We ran LDA on the neutral Sr vacancy in cubic perovskite SrTiO3 (35-atom cell) (remark: doubtful: the moment doesn't fit the electron count, so bands are partly filled on this k-mesh) and found that its net spin magnetisation per cell is 0.726 μB and its largest on-site spin moment is 0.039 μB.
When a (11-20)-oriented In4NP3 surface (R3m) (10.2 Å film) is calculated with r²SCAN, the EA is 4.62 eV.
When a (010)-oriented orthorhombic MgGeN2 surface (16.6 Å film) is calculated with MACE-MPA-0 (machine-learned potential), the surface energy per unit area is 1.81 J/m2.
We ran WC on a neutral Nb vacancy in NbP (I41md) (36-atom cell) (remark: doubtful) and found that its theoretical HOMO-LUMO gap is 0.000 eV.
We ran MACE-MPA-0 (machine-learned potential) on the neutral Al vacancy (site 2 of 4) in ordered In0.5Al0.5P (R3m) (48-atom cell, from the pure elements) and found that its formation energy is 3.79 eV.
We ran PET-OMat-S+D3(BJ) (machine-learned potential) on In6Se5S (Cm) and found that its heat of formation is -0.51 eV per atom.
We ran GGA-PBE on the (111) facet of cubic diamond (C) (10.3 Å film, hydrogen-capped) and found that its valence band maximum below the vacuum level is 3.58 eV.
We ran LDA on a (10-10)-oriented TiO surface (P-62m) (16.0 Å film) and found that its theoretical band gap is 0.00 eV.
When NiSi (Pmmn) is calculated with r²SCAN, the N(E) within ~0.4 eV of E_F is 0.266 states/eV per atom.
When the neutral Se vacancy (site 1 of 3) in a sheet of PdNb2S3Se3 (27-atom cell, from the pure elements) is calculated with GGA-PBEsol, the formation energy is 2.23 eV.
When Si5C7 (P1) is calculated with r²SCAN, the directionally averaged hole effective mass (harmonic mean) is 0.360 m_0.
We ran GGA-PBE on the neutral Li vacancy (next to 12 Li) in Li4Sr (P6_3/mmc) (30-atom cell) and found that its mean outward relaxation of the nearest neighbours around the defect is -0.080 angstrom and its largest displacement of a host atom is 0.317 angstrom.
When a neutral Ga antisite on the Al site in ordered Ga0.5Al0.5P (R3m) (28-atom cell, from the pure elements) is calculated with LDA (remark: doubtful: it includes the strain energy of another functional's geometry), the formation energy is 0.14 eV.
When a (100)-oriented Ga2AlAs2Sb surface (I-4m2) (6.3 Å film) is calculated with GGA-PBEsol (remark: doubtful: the gap is so narrow that the bands may be crossed or inverted), the theoretical band gap is 0.02 eV.
We ran LDA on TiSi2O6 (C2) and found that its Γ-point frequency of the computational cell's topmost phonon branch is 1073 1/cm and its mixing energy relative to SiO2 and TiO2 in the P3121 structure is -1.054 meV atom⁻¹.
When a (100)-oriented PtNiGeSi surface (P2_1) (4.9 Å film) is calculated with r²SCAN (remark: doubtful: it includes the strain energy of another functional's geometry), the surface energy per unit area is 0.67 J/m2.
We ran PW91 on the neutral O vacancy in zincblende ZnO (32-atom cell, Zn-rich) (remark: doubtful: it includes the strain energy of another functional's geometry) and found that its formation energy is 1.06 eV.
When LiInO2 (I41/amd) is measured, the optical gap is 4.0 eV (from a Tauc plot, at an unstated temperature, by diffuse reflectance, on a powder). We ran PBE+D3(BJ) on a (001)-oriented tetragonal LiInO2 surface (4.8 Å film) and found that its theoretical band gap is 0.63 eV.
We ran GGA-PBE on a (100)-oriented TiNbO4 surface (I-4m2) (5.9 Å film) and found that its surface energy per unit area is 0.65 J/m2.
We ran SCAN on ordered W0.375Mo0.625N (P3m1) and found that its N(E) within ~0.4 eV of E_F is 0.345 states/eV per atom.
We ran LAK on a neutral Pt antisite on the Al site in Mo6PtAl (Pm-3) (32-atom cell, from the pure elements) (remark: doubtful: it includes the strain energy of another functional's geometry) and found that its formation energy is 1.04 eV.
We ran LDA on LaScTa2O8 (C2) and found that its average distance d_avg from Ta to the 4 nearest atoms is 1.907 angstrom.
When Sb2InP3 (P-6m2) is calculated with MACE-MPA-0 (machine-learned potential), the heat of formation is 0.23 eV per atom.
When a 2D sheet of orthorhombic GeS (1 layer) is calculated with rev-vdW-DF2 (remark: doubtful), the cleavage energy is 0.50 J/m2.
When Ni2Cu5 (C2/m) is calculated with MACE-MPA-0 (machine-learned potential), the volume is 11.7 Å³/atom.
When ordered Hf0.5Zr2.5N4 (R-3m) is calculated with PET-OMat-S (machine-learned potential), the volume is 13.6 Å³/atom.
When Mg5In2 (C2/m) is calculated with GGA-PBE, the a-axis length is 15.90 angstrom, the cell parameter along the b axis is 6.233 angstrom, the cell length c is 7.429 angstrom and the conventional unit cell angle β is 117.1 deg.
When a neutral Cd vacancy (site 1 of 2) in MgCdZnO3 (P3m1) (36-atom cell) is calculated with r²SCAN, the net spin magnetisation per cell is 2 μB and the largest on-site spin moment is 0.521 μB.
When the (100) surface of RuNiGe2 (Pmn21) (9.4 Å film) is calculated with GGA-PBEsol, the mean nearest-neighbour distance is 2.368 angstrom, the geometric slab thickness excluding atomic radii is 7.858 angstrom and the shortest nearest-neighbor distance is 2.308 angstrom.
We ran PBE0@PBE on a (100)-oriented HInO2 surface (Pmn2_1) (9.8 Å film) and found that its EA is 3.88 eV.
We ran r²SCAN on a (010)-oriented SnGe2N4 surface (P2_1/m) (6.4 Å film) and found that its EA is 5.27 eV.
When a (11-20)-oriented ZrSiC2 surface (R3m) (8.2 Å film) is calculated with LDA, the EA is 3.26 eV.